formula  space group  theory  remark  highest zone-center phonon frequency [cm⁻¹]  expt.
rutile GeO2  P42/mnm  PBEsol  without LO-TO splitting  817  highest zone-centre phonon = 873 cm⁻¹ (rutile-type, 300 K, micro-Raman spectroscopy)